Crystal & Symmetry & Case & Theory & Remark & Result & expt. \\
\hline
TaSi3C2Ge2 & P3m1 & - & DFT (PBE) & - & density of electronic states g(E) within roughly 0.2 eV on either side of the Fermi level 0.409 states/eV per atom & - \\
hcp Ni & P63/mmc & - & DFT (PBE) & - & V/N 10.9 Å³ per atom & Ni (Fm-3m): volume = 10.94 Å³/atom (diffraction) \\
CuAu I & - & - & DFT (LDA) & - & density of electronic states g(E) within roughly 0.2 eV on either side of the Fermi level 0.306 states/eV per atom; mean Fermi velocity ⟨v_F⟩ 10.74 10⁵ m/s & - \\
Cd₂NF & R3̄m & uniaxial ε_[0001] = +1.5%, ε_⊥ = 0 & DFT (PBEsol) & - & mean nearest-neighbour distance 2.372 angstrom; shortest F–neighbor distance in the first coordination shell 2.563 angstrom; distance from fluorine to the furthest atom in its first coordination sphere 2.563 angstrom & - \\
NiPdCoMn & Pmmm & -1% (001) biaxial strain & MACE-MPA-0 (machine-learned potential) & - & strain energy E_s 1.703 meV/atom; average in-plane stress (tensile positive) -2.177 GPa & - \\
Nb₂V₂HfN₅ & I4mm & - & SevenNet-l3i5 (machine-learned potential) & - & min. optical phonon freq. at Γ (imag. as negative) 62.01 cm-1 & - \\
W₂Ti & P3̄m1 & - & PET-MAD-S 1.6 (machine-learned potential) & - & V/N 16.0 Å³ per atom & - \\
ordered Mg₀.₅Zn₀.₅Se₀.₂₅Te₀.₇₅ & Pmm2 & - & DFT (PBE) & - & distance from selenium to the furthest atom in its first coordination sphere 2.595 angstrom & - \\
CuLu₃S₃Te₂ & P6̄2m & +1.5% (101̄0) biaxial strain & DFT (PBE) & - & strain energy E_s 1.703 meV/atom; average in-plane stress (tensile positive) 0.551 GPa & - \\
Ge₂BiAsTe₅ & P3m1 & - & r²SCAN+rVV10 & doubtful: it includes the strain energy of another functional's geometry & enthalpy of formation -0.07 eV atom⁻¹ & - \\
PbNi₅Gd & P6₃/mmc & - & PBE+U & - & maximum local spin moment 6.920 μ_B & - \\
α-MgSO₄ & - & -1.5% (001) biaxial strain & rev-vdW-DF2 & - & electron band mass 0.49 m0 & - \\
SnZnTe2 & P4mm & - & vdW-DF-cx & without LO-TO splitting & top zone-centre optical mode 178 cm-1 & - \\
Li2GeMoO6 & R-3 & - & LAK & doubtful: it includes the strain energy of another functional's geometry & enthalpy of formation -2.15 eV atom⁻¹ & - \\
galena (PbS) & - & - & PET-OMat-S (machine-learned potential) & - & V/N 27.0 Å³ per atom & volume = 26.15 Å³/atom (diffraction) \\
SnO2 & - & sheet & WC & - & calculated direct band gap 3.335 eV & - \\
SnRuCa₂O₆ & P4/mmm & - & SCAN & doubtful: a missing or small moment may come from starting with too little spin, or none & density of electronic states g(E) within roughly 0.2 eV on either side of the Fermi level 0.450 states/eV per atom; maximum local spin moment 0.000 μ_B & - \\
SnMgO₂ & P2₁/m & - & DFT (PBEsol) & - & ρ_calc 4.570 g/cm3; mean nearest-neighbour distance 2.035 angstrom; cell parameter a 4.979 angstrom; lattice constant b 3.516 angstrom; unit-cell edge length c 7.460 angstrom; cell angle beta (conventional cell) 103.1 degrees & - \\
Zr₃S₂Se₄ & - & sheet & DFT (LDA) & - & electron affinity (EA) 5.41 eV & - \\
antiperovskite InCo₃N & - & uniaxial ε_[111] = +2%, ε_⊥ = 0 & DFT (PBE) & - & mean nearest-neighbour distance 2.096 angstrom; shortest N–neighbor distance in the first coordination shell 1.939 angstrom; distance from nitrogen to the furthest atom in its first coordination sphere 1.939 angstrom & - \\
α-AlAsO₄ & - & - & DFT (PBEsol) & doubtful & enthalpy of formation -2.03 eV atom⁻¹ & formation enthalpy = -1431.1 kJ/mol (298.15 K) \\
WCd₂C₂ & Imm2 & - & PET-OMat-S (machine-learned potential) & - & enthalpy of formation 0.96 eV atom⁻¹ & - \\
AlIn₂Cu₃O₆ & C2/m & - & SevenNet-0 (machine-learned potential) & - & V/N 12.9 Å³ per atom & - \\
NbO₂ & C2/m & uniaxial strain ε = -3% along [001] & DFT (PBE) & - & V/N 13.6 Å³ per atom & unstrained NbO2 (I41/a): volume = 11.72 Å³/atom (diffraction) \\